{"compound": "YMgInS4", "space_group": "P4122", "system": "(110) surface plane", "method": "r2SCAN+rVV10", "ionization energy [eV]": 6.2}
{"compound": "BeTiN2", "space_group": "Pna21", "system": "(110) surface", "method": "r2SCAN meta-GGA", "ionization energy [eV]": 5.7}
{"compound": "Rb3LaIrO6", "space_group": "R-3c", "system": "(11-20) surface plane", "method": "r2SCAN meta-GGA", "ionization energy [eV]": 3.4}
{"compound": "RbNbTe2", "space_group": "P63/mmc", "system": "(11-20) surface plane", "method": "r2SCAN meta-GGA", "ionization energy [eV]": 3.3}
{"compound": "Ba2ThO4", "space_group": "Pbam", "system": "(110) surface plane", "method": "r2SCAN meta-GGA", "ionization energy [eV]": 3.0}
{"compound": "BaMgSbF", "space_group": "P4/nmm", "system": "(102) surface", "method": "r2SCAN meta-GGA", "ionization energy [eV]": 3.6}
{"compound": "Zn2SeS", "space_group": "I-42d", "system": "(102) surface plane", "method": "r2SCAN meta-GGA", "ionization energy [eV]": 6.1}
{"compound": "GeOF2", "space_group": "Pnma", "system": "(100) surface plane", "method": "r2SCAN+rVV10", "ionization energy [eV]": 10.1}
{"compound": "ScGa3N4", "space_group": "Pmn21", "system": "(210) surface plane", "method": "r2SCAN meta-GGA", "ionization energy [eV]": 5.2}
{"compound": "K2PbSnI2Cl4", "space_group": "P21/c", "system": "(100) surface plane", "method": "r2SCAN+rVV10", "ionization energy [eV]": 5.4}
{"compound": "lithium gallium selenide", "space_group": "Pna21", "system": "(010) surface plane", "method": "r2SCAN meta-GGA", "ionization energy [eV]": 6.3}
{"compound": "CuCrO4", "space_group": "Imma", "system": "(001) surface", "method": "r2SCAN+U+rVV10", "ionization energy [eV]": 8.4}
{"compound": "Bi2Ge2S5", "space_group": "Pnma", "system": "(100) surface", "method": "r2SCAN meta-GGA", "ionization energy [eV]": 5.4}
{"compound": "Ba2PI", "space_group": "R-3m", "system": "(10-14) surface plane", "method": "r2SCAN+rVV10", "ionization energy [eV]": 3.4}
{"compound": "molybdenum trioxide", "space_group": "P4/nmm", "system": "(001) surface plane", "expt.": "MoO3 (Pnma): ionisation energy 9.5 eV", "method": "r2SCAN meta-GGA", "ionization energy [eV]": 7.5}
{"compound": "Y2PtTe2", "space_group": "P-3m1", "system": "(0001) surface", "method": "r2SCAN+rVV10", "ionization energy [eV]": 5.8}
{"compound": "Mg5Al2Te8", "space_group": "I-4m2", "system": "(100) surface plane", "method": "r2SCAN+rVV10", "ionization energy [eV]": 5.7}
{"compound": "Ba2CdTi2O7", "space_group": "P-421m", "system": "(101) surface plane", "method": "r2SCAN meta-GGA", "ionization energy [eV]": 5.3}
{"compound": "ZnSnP2", "space_group": "P31m", "system": "(10-10) surface", "expt.": "ZnSnP2 (I-42d): ionisation energy 5.2 eV", "method": "r2SCAN+rVV10", "ionization energy [eV]": 4.9}
{"compound": "spinel CdCr2O4", "space_group": "Fd-3m", "system": "(311) surface", "method": "r2SCAN meta-GGA", "ionization energy [eV]": 4.2}
{"compound": "CsBiO2", "space_group": "Pbcm", "system": "(100) surface plane", "method": "r2SCAN meta-GGA", "ionization energy [eV]": 4.6}
{"compound": "Cs2PdBi2", "space_group": "Cmce", "system": "(100) surface plane", "method": "r2SCAN+rVV10", "ionization energy [eV]": 2.4}
{"compound": "PdAsO4", "space_group": "P2/m", "system": "(10-1) surface", "method": "r2SCAN meta-GGA", "ionization energy [eV]": 7.0}
{"compound": "copper metavanadate", "space_group": "P-1", "system": "(001) surface plane", "method": "r2SCAN+U+rVV10", "ionization energy [eV]": 8.4}
{"compound": "Cs3SnTe3", "space_group": "C2/c", "system": "(11-1) surface plane", "method": "r2SCAN meta-GGA", "ionization energy [eV]": 3.7}
{"compound": "SnSbSe2I", "space_group": "P321", "system": "(0001) surface plane", "method": "r2SCAN+rVV10", "ionization energy [eV]": 5.5}
{"compound": "kyanite-type Al2GeO5", "space_group": "P-1", "system": "(010) surface", "method": "r2SCAN meta-GGA", "ionization energy [eV]": 7.4}
{"compound": "LaHfF7", "space_group": "P21/c", "system": "(100) surface", "method": "r2SCAN meta-GGA", "ionization energy [eV]": 10.4}
{"compound": "Be2Ga2Al4O11", "space_group": "C2/c", "system": "(310) surface", "method": "r2SCAN meta-GGA", "ionization energy [eV]": 6.5}
{"compound": "cuprous oxide", "space_group": "P21/m", "system": "(100) surface plane", "expt.": "Cu2O (Pn-3m): ionisation energy 5.4 eV", "method": "r2SCAN+U+rVV10", "ionization energy [eV]": 4.9}
{"compound": "CuPSe2", "space_group": "P21/c", "system": "(100) surface", "method": "r2SCAN+rVV10", "ionization energy [eV]": 5.1}
{"compound": "CrSiF6", "space_group": "P-1", "system": "(001) surface plane", "method": "r2SCAN+U+rVV10", "ionization energy [eV]": 6.2}